[r²SCAN] V2WMo (F-43m), (331) surface: E_surf = 3.19 J m-2
[r²SCAN] BiPd2O4 (P-1, #2): theoretical band gap = 0.00 eV
[HSE06] SrLaFeSnO6 (Pc, #7): maximum local magnetic moment = 4.04 μB, magnetisation μ0M = 0.00 T, lowest energy among non-FM spin configurations, referenced to FM = -20 meV per magnetic atom
[r2SCAN+D4] AgC3O3N2H3S (P2_1/c, #14): atomic volume = 10.7 Å3/atom [experiment: volume 11.23 Å³/atom (298 K, diffraction)]
[r²SCAN] ErZr2Fe9 (R-3m, #166): crystal density = 8.08 g/cm³, ΔE vs. competing phases = -5 meV atom⁻¹, electronic DOS g(EF) = 0.49 per eV per atom
[r²SCAN] Ca2V2O7 (P-1, #2), (1 0 2) surface plane: E_surf = 0.62 J m-2
[GGA-PBEsol] Mg3In2Ge3 (Pnma), (100) surface: E_surf = 0.54 J m-2
[HSEsol] Ca5Pb2SnBr16 (Cm, #8): high-frequency dielectric constant ε∞ = 3.38, min ω_opt(Γ) = 21 cm⁻¹, frequency of the highest optical mode at the Γ point (LO–TO splitting included) = 244 cm⁻¹
[GGA-PBEsol] HfGeTe (P4/nmm, #129): theoretical band gap = 0.00 eV
[r²SCAN] Ta4AlC3 (P6_3/mmc, #194), (0001) surface plane (remark: on the Al side of (0001), next to Al): DFT-r2SCAN reaction barrier for NH3 dissociation from the adsorbed molecular precursor = 0.80 eV, transition-state (TS) energy for NH3 splitting at the r2SCAN level = -0.52 eV, final-state energy for NH3 dissociation onto adjacent sites (r2SCAN) = -2.23 eV
[r2SCAN+rVV10] Ge8VAs7Te20 (Cm, #8) (remark: the magnetic order is undecided): maximum local magnetic moment = 2.28 μB, magnetisation μ0M = 0.02 T, spin polarization ratio at the Fermi energy (absolute value) = 74 %, lowest energy among non-FM spin configurations, referenced to FM = 5 meV per magnetic atom
[HSE06+D3] HgSb4Te7 (P-3m1, #164): atomic volume = 29.6 Å3/atom
[r²SCAN] Sr2VN3 (C2/c, #15): formation energy from the elements = -1.36 eV/atom
[r²SCAN] Mn2Ru7 (P-3m1, #164): crystal density = 11.09 g/cm³, ΔE vs. competing phases = 224 meV atom⁻¹, cohesive energy (E_coh) = 5.44 eV/atom, electronic DOS g(EF) = 0.91 per eV per atom
[r²SCAN] antifluorite Ca2Ge: formation energy from the elements = -0.72 eV/atom
[r²SCAN] TbSnGe (Cmcm, #63): formation energy from the elements = -0.70 eV/atom
[r2SCAN+rVV10] Mg8HgZn3Te12 (P1): formation energy from the elements = -0.82 eV/atom
[r²SCAN] NiGe8Si56 (P-43m, #215), no spin: atomic volume = 20.1 Å3/atom
[r²SCAN] Mg4Ag5Cd (P4/mmm, #123), (1 0 3) surface plane: WF = 3.98 eV
[r2SCAN+rVV10] Ba3SeO6 (C2/m, #12): formation energy from the elements = -2.31 eV/atom
[r²SCAN] Ba3CaRu2O9 (P6_3/mmc, #194), Be interstitial: Be binding energy (one added atom) = 1.66 eV, relaxation volume Ω_rel of an interstitial beryllium atom = 13.0 Å3, Be-induced change in net cell magnetic moment (one atom added) = 0.00 μB
[r2SCAN+D4] AgHgBr3 (P2_1/m, #11), (1 0 -2) surface plane (remark: perhaps lowered by a distortion): E_surf = 0.19 J m-2
[r²SCAN] Hf2CuAs (P2_1/m, #11), (0 1 2) surface plane: E_surf = 1.61 J m-2
[the study of a defect in HSE06 (with r2SCAN's lattice and size correction)] beta-Al2TiO5, C interstitial: HSE06 donor charge transition level below the conduction band minimum = 1.43 eV, depth of the deepest CTL from the closest band edge (HSE06 hybrid functional) = 1.90 eV